DFT (LDA) run on TlSe-type InGaTe₂, Cd at the Ga position (Cd_Ga), 1 in 8 finished: calculated energy of the lowest unoccupied state relative to the highest occupied state = 0.000 eV
DFT-HSE06 run on orthorhombic NbPtGe (niobium platinum germanide) (space group No. 62) finished: electronic DOS in a window of about ±0.4 eV centered on the Fermi energy = 0.435 states/eV per atom
DFT-HSE06 run on tetragonal Ga₂Te₅ (gallium telluride) (space group No. 87), Re at the Ga position (Re_Ga), 1 in 8 finished: calculated largest energy gap near the Fermi level = 0.532 eV, calculated energy of the lowest unoccupied state relative to the highest occupied state = 0.532 eV; vs expt.: Ga2Te5 (I4/m): smallest direct gap = 1.36 eV (film, optical absorption corrected for scattering)
DFT-PBEsol run on perovskite YVO₃ (space group No. 62), Ba at the Y position (Ba_Y), 25% Ba finished: electronic DOS in a window of about ±0.4 eV centered on the Fermi energy = 0.466 states/eV per atom, spin polarization near the Fermi level = 91.97 %, M_tot per cell = 7 Bohr magnetons, highest spin moment of any atom = 1.349 Bohr magnetons
DD-r²SCANH run on gurimite (Ba₃V₂O₈) finished: calculated largest energy gap near the Fermi level = 6.801 eV, calculated energy of the lowest unoccupied state relative to the highest occupied state = 6.801 eV; vs expt.: band gap = 3.57 eV (powder, UV-vis diffuse reflectance)
DFT-HSE06 run on Ag-Al compound Ag₃Al₇, slab cut parallel to the (110) plane, about 12 Å thick ({551} on the underlying cubic axes), with Co for the outermost Al finished: calculated bandgap = 0.00 eV
DFT-PBEsol run on V2FeS4 (space group Pm) finished: formation energy from the elements = -0.92 eV per atom
DFT-HSE06 run on tetragonal Ca-Ag-Al compound Ca₂AgAl₇ (space group No. 99), Li at the Ag position (Li_Ag), 1 in 4 finished: energy of substitution = 0.53 eV
DFT-r2SCAN run on NiAl₂O₄ spinel, Ge at the Al position (Ge_Al), 1 in 16 (remark: doubtful: the run may have ended in a false, metastable or unconverged electronic or spin state) finished: spin polarization near the Fermi level = -100 %
DFT-PBEsol run on trigonal Eu₃Cu₂Zn₂P₄ (europium copper zinc phosphide) (space group No. 164) finished: electronic DOS in a window of about ±0.4 eV centered on the Fermi energy = 1.746 states/eV per atom, spin polarization near the Fermi level = 94.55 %, highest spin moment of any atom = 6.768 Bohr magnetons
DFT-PBEsol run on trigonal Co-Ni-Al compound CoNiAl₃ (space group No. 156) finished: cell volume per atom = 13.4 Å³/atom
PBEsol+DMFT run on cubic Sc-Pd-Ni-Ga compound ScPdNiGa (space group No. 216), (110) surface, 4.3 Å film finished: calculated bandgap = 0.00 eV
DFT-HSE06 run on hexagonal Ta-Cu compound TaCu₂ (space group No. 191), (112̄0) surface, 8.4 Å film finished: calculated bandgap = 0.00 eV
SCAN run on HfMoN2 (space group P-6m2), neutral Mo-on-Hf antisite, 32-atom cell finished: electronic DOS in a window of about ±0.4 eV centered on the Fermi energy = 0.455 states/eV per atom
DFT-r2SCAN run on trigonal Ni-Au-In compound NiAuIn₂ (space group No. 164), (101̄0) surface, 3.6 Å film finished: electronic DOS in a window of about ±0.2 eV centered on the Fermi energy = 0.536 states/eV per atom
optB88-vdW run on Nb2MoReS8 (space group Imm2), Cl substituting for S (site 3 of 4), 1 in 16 (remark: doubtful: the average over energy may be far from the value at the Fermi level itself, and can even change the other way) finished: electronic DOS in a window of about ±0.4 eV centered on the Fermi energy = 0.455 states/eV per atom
SevenNet-0 (machine-learned potential) run on hexagonal Ca-Ni-Ga compound CaNi₂Ga (space group No. 194), neutral Ni vacancy (V_Ni), 32-atom cell, from the pure elements finished: E_f = 0.66 eV
r²SCAN+D3(BJ) run on La2ZnPtO6 (space group P21/c), (010) surface, 8.6 Å film finished: surface energy γ = 1.74 J m-2
DFT-r2SCAN run on cubic TbRu₄P₁₂ (terbium ruthenium phosphide) (space group No. 204), neutral P vacancy (V_P), 34-atom cell, from the pure elements finished: E_f = 3.23 eV
MS1 run on Sc3Pd4Ag (space group R-3m) finished: electronic DOS in a window of about ±0.4 eV centered on the Fermi energy = 0.558 states/eV per atom
DFT-r2SCAN run on tetragonal Sr₂CrTaO₆ (strontium chromium tantalum oxide) (space group No. 87), neutral Sr vacancy (V_Sr), 30-atom cell (remark: not the ground state) finished: M_tot per cell = 7 Bohr magnetons
rVV10 run on gray As (space group No. 166), atomically thin sheet, 1 layer finished: average electron effective mass = 0.23 mₑ
r²SCAN+rVV10 run on monoclinic AsP₃ (space group No. 8), atomically thin sheet, 3 layers finished: calculated bandgap = 0.78 eV
DFT-r2SCAN run on Sc5CN4 (space group I4/m) finished: cell volume per atom = 11.6 Å³/atom
HISS run on hexagonal CePdP (cerium palladium phosphide) (space group No. 194) finished: magnetic moment = 0.34 μB per atom
DFT-r2SCAN run on orthorhombic MgZnO₂ (magnesium zinc oxide) (space group No. 21), neutral Zn vacancy (V_Zn) (site 1 of 2), 24-atom cell, from the pure elements finished: E_f = 6.25 eV
DFT-PBEsol run on tetragonal Mn-Co-Ni compound MnCoNi₂ (space group No. 139), (100) surface, 5.2 Å film finished: surface energy γ = 2.69 J m-2
DFT-HSE06 run on monoclinic Ga₂AlAs₃ (gallium aluminum arsenide) (space group No. 9), (010) surface, 6.9 Å film finished: nearest-neighbor distance averaged over all atoms = 2.407 Å, separation of the film's two opposite outermost atomic planes = 5.178 Å, shortest interatomic distance = 2.365 Å
DFT (LDA) run on triclinic TiN₃Cl₃ (space group No. 2), neutral Cl vacancy (V_Cl) (site 2 of 3), 28-atom cell finished: calculated largest energy gap near the Fermi level = 1.945 eV, calculated energy of the lowest unoccupied state relative to the highest occupied state = 0.163 eV
PBEsol+DMFT run on monoclinic NiBiF₅ (nickel bismuth fluoride) (space group No. 15), Cl at the F position (Cl_F) (site 1 of 3), 1 in 20 (remark: not the ground state) finished: largest long-lived d-shell local moment in the paramagnetic state = 1.930 Bohr magnetons, instantaneous d-shell moment (maximum over sites) = 1.948 Bohr magnetons
DFT (LDA) run on monoclinic Nb-Cr-Mn-Ru compound Nb₂CrMn₃Ru₆ (space group No. 12) (remark: doubtful: it includes the strain energy of another functional's geometry) finished: energy relative to the composition-weighted average of NbMnRu₂ and CrMnRu₂ in their P4/mmm forms = 24.12 meV per atom
r²SCAN+D3(BJ)+SOC run on orthorhombic Al₃B₂As₅ (space group No. 44) finished: average electron effective mass = 0.31 mₑ